DFT results

[DFT-r2SCAN] Ti5Se4 [I4/m]: cell volume per atom = 18.2 Å³ per atom
[DFT-PBEsol] Al6NP4As [P3m1]: cell volume per atom = 19.1 Å³ per atom
[DFT-r2SCAN] Ga3Al5N7P [P3m1]: cell volume per atom = 11.7 Å³ per atom
[DFT-HSE06] ordered CaSrSi0.5Ge0.5 [P-4m2], 4.5 GPa: cell volume per atom = 30.6 Å³ per atom
[DFT-PBEsol] Ba3La6Fe2Co [P-31m]: cell volume per atom = 33.7 Å³ per atom
[DFT (LDA)] Cd2SSe [P4/mmm]: cell volume per atom = 20.7 Å³ per atom
[DFT-PBEsol] Cs2CuRhF6 [Fm-3m]: cell volume per atom = 15.3 Å³ per atom
[DFT-PBEsol] Sc3IrZn2 [P4/mmm]: cell volume per atom = 17.4 Å³ per atom
[rVV10] C12H14MnN4O14 [P-1], 0.5 GPa: cell volume per atom = 9.2 Å³ per atom [experimental value: C12H14MnN4O14 (P-1) at ambient pressure: volume = 9.99 Å³/atom (297 K, diffraction)]
[HISS] Ti3Al [Pm-3n]: cell volume per atom = 16.7 Å³ per atom [experimental value: Ti3Al (P63/mmc): volume = 16.72 Å³/atom (300 K, diffraction)]
[DFT-r2SCAN] HfNiGa [P-62m], -3% (0001) biaxial strain: cell volume per atom = 15.0 Å³ per atom
[DFT-r2SCAN] alpha-NbPd3, 4 GPa: cell volume per atom = 15.0 Å³ per atom [experimental value: NbPd3 (I4/mmm) at ambient pressure: volume = 15.01 Å³/atom (diffraction)]
[rev-vdW-DF2] ordered Hf0.5Zr0.5SnS2Se2 [C2/m]: cell volume per atom = 23.9 Å³ per atom
[r2SCAN+D3(BJ)] HfSSe [C2/m], at 3 GPa: cell volume per atom = 22.1 Å³ per atom
[SOGGA] Hg4Zn2S3Te3 [P3m1]: cell volume per atom = 27.3 Å³ per atom
[MACE-MPA-0 (machine-learned potential)] ordered MgSb0.5As1.5 [Cmc2_1]: cell volume per atom = 28.6 Å³ per atom
[DFT-HSE06] SrAu2GeO4 [I222], ε_[010] = -1%, uniaxial: cell volume per atom = 16.9 Å³ per atom
[rVV10] WS3 [P-1]: cell volume per atom = 20.1 Å³ per atom
[DFT-PBEsol] Lu2Pd5B4 [Fmmm]: cell volume per atom = 13.1 Å³ per atom
[r2SCAN+D3(BJ)] FeV2S6 [C2/m], ε_[010] = +1%, uniaxial: cell volume per atom = 16.9 Å³ per atom
[DFT-PBEsol] CdPbHg4Zn2Te8 [Cm]: cell volume per atom = 32.7 Å³ per atom
[DFT-PBEsol] NiZn2O4 [Imma], -1.5% (010) biaxial strain: cell volume per atom = 9.9 Å³ per atom
[DFT-r2SCAN] Sc2IrNi2Pt [P-1]: cell volume per atom = 15.1 Å³ per atom
[optB86b-vdW] tetragonal tungstia [P4/nmm]: cell volume per atom = 14.1 Å³ per atom [experimental value: volume = 13.83 Å³/atom (diffraction)]